DFT results

We ran r²SCAN on In7As5Sb2 (space group C2/m, No. 12) and found that its N(E) within ~0.4 eV of EF is 0.497 states/eV per atom. We ran r²SCAN on Pt3Cu2Al10 (space group I4/mmm) and found that its N(E) within ~0.4 eV of EF is 0.346 states/eV per atom. We ran HSE06+D3(BJ) on Hf4S3Se3Te2 (space group Cm, No. 8) (remark: doubtful) and found that its N(E) within ~0.4 eV of EF is 0.114 states/eV per atom. When Co (space group Fm-3m, No. 225) is calculated with LDA, the N(E) within ~0.4 eV of EF is 1.306 states/eV per atom, the degree of spin polarisation around EF is -37.30 % and the highest spin moment of any atom is 1.565 Bohr magnetons. When Co (cubic close-packed (fcc), nanocrystalline, Fm-3m) is measured, the ordered moment is 1.8 μB (film, 21.6 nm, for Co, 300 K, SQUID magnetometry). When a neutral Ag-on-Ga antisite in Sr2AgGa (space group P4/mmm, No. 123) (32-atom cell) is calculated with SOGGA11, the N(E) within ~0.4 eV of EF is 0.695 states/eV per atom. We ran HSE12s on Ag incorporated on the Cu sublattice in La2CuIn7 (space group P4mm, No. 99) (1 in 4) and found that its N(E) within ~0.4 eV of EF is 0.324 states/eV per atom. We ran BEEF-vdW on Cd incorporated on the Mg sublattice (site 2 of 2) in Mg3Sc9O2 (space group P-3m1, No. 164) (1 in 6) and found that its N(E) within ~0.4 eV of EF is 0.982 states/eV per atom. When CaLa2Zn3 (space group P4/mmm, No. 123) is calculated with r²SCAN, the N(E) within ~0.4 eV of EF is 0.767 states/eV per atom, the Voigt–Reuss–Hill shear modulus is 24.73 GPa, the modulus of elasticity (Hill average) is 62.23 GPa, the single-crystal elastic constant C11 is 64.94 GPa, the single-crystal elastic constant C12 is 35.26 GPa and the single-crystal elastic constant C13 is 29.36 GPa. We ran r²SCAN on Lu substituting for Ag in L12 Pt3Ag (space group Pm-3m) (1 in 8) and found that its N(E) within ~0.4 eV of EF is 0.792 states/eV per atom. When Sn3SiGe4 (space group Cm, No. 8) is calculated with BEEF-vdW, the N(E) within ~0.4 eV of EF is 0.096 states/eV per atom. We ran r2SCAN+SOC on a neutral Cu vacancy defect (next to 3 Ag and 9 Cu) in Ag4Cu3 (space group R-3m, No. 166) (28-atom cell) and found that its N(E) within ~0.4 eV of EF is 0.272 states/eV per atom. When Te substituting for P (next to 1 Si) in ZrSiP2 (space group P1) (1 in 14) is calculated with PBEsol, the N(E) within ~0.4 eV of EF is 0.232 states/eV per atom. When a neutral Ca-on-As antisite (9-fold site) in CaMn6As4 (space group P-6m2, No. 187) (33-atom cell) is calculated with BEEF-vdW (remark: not the ground state), the N(E) within ~0.4 eV of EF is 0.752 states/eV per atom, the degree of spin polarisation around EF is -17.08 %, the net magnetic moment of the simulation cell (spin only) is 49.64 Bohr magnetons and the highest spin moment of any atom is 3.192 Bohr magnetons. When La incorporated on the Ba sublattice in BaSi2 (space group R-3m, No. 166) (1 in 8) is calculated with TPSS (remark: doubtful), the N(E) within ~0.4 eV of EF is 0.313 states/eV per atom. When Ti5MnIr6 (space group Immm, No. 71) is calculated with r²SCAN, the N(E) within ~0.4 eV of EF is 0.585 states/eV per atom, the degree of spin polarisation around EF is -15.20 % and the highest spin moment of any atom is 3.861 Bohr magnetons. We ran SCAN on a neutral Ge vacancy defect (7-fold site) in Ru3Ge7 (space group Im-3m, No. 229) (40-atom cell) and found that its N(E) within ~0.4 eV of EF is 0.381 states/eV per atom. We ran HSE06 on Si substituting for Ga in ScTaGa (space group P4/nmm) (1 in 8) and found that its N(E) within ~0.4 eV of EF is 0.392 states/eV per atom. We ran HISS on Cl substituting for P in MgPt5P (space group P4/mmm) (1 in 4) and found that its N(E) within ~0.4 eV of EF is 0.286 states/eV per atom. We ran HSE12s on Fe incorporated on the Ni sublattice (8-fold site) in Ti3Ni4 (space group R-3, No. 148) (1 in 16) and found that its N(E) within ~0.4 eV of EF is 0.509 states/eV per atom. We ran LDA on Cl incorporated on the S sublattice (5-fold site) in RbUCuS3 (space group Cmcm, No. 63) (1 in 18) and found that its N(E) within ~0.4 eV of EF is 1.074 states/eV per atom, its degree of spin polarisation around EF is 96.02 %, its net magnetic moment of the simulation cell (spin only) is 13 Bohr magnetons and its highest spin moment of any atom is 1.941 Bohr magnetons. When P incorporated on the Se sublattice (next to 4 Ca and 2 Y) in Ca4YSe5 (space group I4/m, No. 87) (1 in 15) is calculated with r²SCAN, the N(E) within ~0.4 eV of EF is 0.197 states/eV per atom. When ScHfTi2Sb2 (space group I4mm, No. 107) is calculated with HISS, the N(E) within ~0.4 eV of EF is 0.582 states/eV per atom. We ran PBEsol on Sb incorporated on the Sn sublattice in Cu3Sn2Bi (space group P63/mmc, No. 194) (1 in 12) and found that its N(E) within ~0.4 eV of EF is 0.396 states/eV per atom. When a neutral Ag vacancy defect (next to 8 Ag, 3 Mg and 1 Y) in MgYAg6 (space group C2/m, No. 12) (32-atom cell) is calculated with r²SCAN, the N(E) within ~0.4 eV of EF is 0.386 states/eV per atom.